We ran r2SCAN meta-GGA on ReRu3 [P63/mmc] and found that its density of states within about 0.4 eV of the Fermi level is 0.645 states/eV per atom.
When RbBSe3 [P21/c] is calculated with PET-MAD-S 1.6+D3(BJ) (machine-learned potential), the formation energy is -0.7 eV/atom.
We ran DFT (PBEsol) on zirconium tantalum carbide (ZrTa5C6) [P-3m1] and found that its density of states within about 0.4 eV of the Fermi level is 0.295 states/eV per atom.
When KCrP2S7 [C2] is calculated with HSE03, the largest spin moment on one atom is 2.812 μB.
When the (11-20) surface plane of molybdenum nitride (Mo2N) [R-3m] (5.8 Å film) is calculated with DFT (PBEsol), the mean distance to the nearest neighbour is 2.001 Å, the distance between the film's outermost nuclei is 4.457 Å and the shortest distance between two atoms is 1.941 Å.
We ran r2SCAN meta-GGA on ordered Sb2Se1.5Te1.5 [C2/m] and found that its calculated band gap is 0.0 eV. Experiment gives Sb2Se1.5Te1.5 (alloy) an optical gap of 0.09 eV (optical properties).
When a two-dimensional crystal of Hf2P3I3 [Pm] (2 layers) is calculated with DFT (PBE) (remark: doubtful: differences from other cells or methods may come from unequal k-meshes, smearings or other settings), the density of states within about 0.2 eV of the Fermi level is 0.214 states/eV per atom.
We ran PET-OMat-S (machine-learned potential) on the (010) surface plane of ordered NbAs0.5P0.5 [Cm] (5.1 Å film) and found that its surface energy is 2.3 J/m2.
When the (11-20) surface plane of Ag-Cu-Al compound AgCuAl3 [P3m1] (6.3 Å film) is calculated with r2SCAN meta-GGA, the density of states within about 0.2 eV of the Fermi level is 0.257 states/eV per atom.
We ran RPBE on N substituting for C (next to 1 Mo and 3 Si) in MoSiC2 [P63mc] (25% N) and found that its density of states within about 0.4 eV of the Fermi level is 0.506 states/eV per atom.
When a neutral Ga vacancy (V_Ga) (site 1 of 4) in barium gallium selenide (BaGa4Se7) [Pc] (24-atom cell, from the pure elements) is calculated with MACE-MPA-0 (machine-learned potential), the formation energy is 2.6 eV.
When the (110) surface of Mg2CdZnO4 [P4mm] (8.9 Å film) is calculated with HSE06@PBE, the calculated smallest direct gap is 3.112 eV.
When the (100) surface plane of CsVAs2Te7 [C2] (15.9 Å film) is calculated with AM05, the work function is 4.4 eV.
We ran DFT (PBEsol) on PdPt3Ge2Si2 [Pm] and found that its mean distance from Pt to its 10 nearest neighbours is 2.701 Å and its mean distance from Pd to its 10 nearest neighbours is 2.691 Å.
We ran DFT (PBE) on substitutional W on the Mo site (W_Mo) (next to 3 C and 3 N) in Mo2Cr2CN3 [P3m1] (25% W) and found that its density of states within about 0.4 eV of the Fermi level is 0.514 states/eV per atom.
When Ga2BAl3N6 [P31m] is calculated with r2SCAN meta-GGA, the volume is 10 Å³/atom.
We ran DFT (PBE) on substitutional Pt on the Au site (Pt_Au) in Au-Ga-Al compound AuGaAl [R-3m] (1 in 8) and found that its density of states within about 0.4 eV of the Fermi level is 0.286 states/eV per atom.
We ran PBE+D3(BJ) on 6R-PbI2 and found that its hole mass (harmonic mean over directions) is 0.780 m_e.
We ran HSE06 hybrid DFT on a (0001) surface slab of magnesium titanium oxide (MgTiO3) (about 9 Å thick) and found that its electron affinity is 1.5 eV.
We ran DFT (PBE) on hafnium titanium nitride (HfTiN) [Cmmm] and found that its bulk modulus is 198 GPa.
When Co3Cu2 [P-3m1] is calculated with MACE-MPA-0 (machine-learned potential), the elastic constant C44 is 52.20 GPa and the Poisson's ratio (Hill average) is 0.321.
We ran HSE06 hybrid DFT on the (100) surface plane of niobium phosphide (NbP2) [C2/m] (7.7 Å film) and found that its work function is 3.8 eV.
When IrCoGeSi [P21] is calculated with PET-OMat-S (machine-learned potential) (remark: without LO-TO splitting), the highest zone-center phonon is 417 cm-1.
When rock salt PbSe is calculated with HSE06@PBE, the calculated band gap is 0.4 eV. In the lab, PbSe (Fm-3m) shows a band gap of 0.26 eV (295 K, optical absorption edge).